We ran SOGGA on a Pb_Ag center in tetragonal ordered Sr0.75Ca0.25Ag in P4/mmm (1 in 16) and found that its density of states within about 0.4 eV of the Fermi level is 0.649 states/eV per atom.

We ran rev-vdW-DF2 on a Hg_S⁰ center (site 1 of 4) in triclinic CdHgZnS3 in P1 (24-atom cell, from the pure elements) and found that its formation energy is 2.15 eV.

We ran DFT-PBEsol on a V_Ti⁰ center in cubic NaAu3TiTe4 in P-43m (36-atom cell) (remark: doubtful: the moment doesn't fit the electron count, so bands are partly filled on this k-mesh) and found that its net spin moment of the cell is 1.057 μB and its largest spin moment on one atom is 0.086 μB.

When the orthorhombic AgAl3(010) surface in Pmmn (8.0 Å film) is calculated with r2SCAN+rVV10, the work function is 4.48 eV.

We ran hybrid DFT (HSE06) on the trigonal GaSiO3(11-20) surface in P-31m (4.7 Å film) (remark: doubtful: the cells may differ in a second way, such as a distortion that only some of them made, so their differences needn't come from the stated change) and found that its surface energy is 0.97 J/m².

When the (110) surface of TiW4 in I4/m (5.0 Å film) is calculated with PET-MAD-S 1.6 (machine-learned potential), the surface energy is 4.10 J/m².

We ran PET-OMAD-S (machine-learned potential) on monoclinic HfAu5 in C2/m and found that its bulk modulus is 155 GPa.

When a V_Al⁰ center in cubic Hf3Au2Al in Fd-3m (24-atom cell, from the pure elements) is calculated with PET-OMat-S (machine-learned potential), the formation energy is 2.09 eV.

When a 2D slab of tungstenite (WS2) in P6_3/mmc (3 layers) is calculated with r2SCAN+rVV10, the electron affinity is 4.01 eV. In experiments on WS2 (R3m), the electron affinity is 3.62 eV (film, 1 layer, inverse photoemission with UPS).

We ran PET-OMat-S (machine-learned potential) on the rhombohedral WB2(11-20) surface in R-3m (9.0 Å film) and found that its surface energy is 2.97 J/m².

We ran GLLB-SC on a Ge_Cd center in Sr2PbO4-type Cd2SnO4 (25% Ge) and found that its calculated widest gap near the Fermi level is 1.496 eV and its calculated gap between filled and empty levels is 1.496 eV.

We ran DFT (LDA) on a (10-10) film of Sc2Co3Al (about 9 Å thick (on the ordered crystal's own axes), with Fe for the outermost Co) and found that its work function is 2.94 eV.

We ran TASK on the tetragonal SrAgBi(001) surface in P4/nmm (22.5 Å film) and found that its electron affinity is 1.46 eV.

When a P_O center (2-fold site) in hexagonal KLiSO4 (1 in 24) is calculated with hybrid DFT (HSE06) (remark: doubtful: it includes the strain energy of another functional's geometry), the substitution energy is 5.96 eV.

We ran DFT (r2SCAN) on the tetragonal Tl2CdGeS4(001) surface in I-42m (16.2 Å film) (remark: doubtful) and found that its work function is 5.56 eV.

When a neutral H interstitial in Ti3Mo2Pt in P4/mmm (24-atom cell) is calculated with r2SCAN+D3(BJ)-ATM, the density of states within about 0.4 eV of the Fermi level is 0.856 states/eV per atom.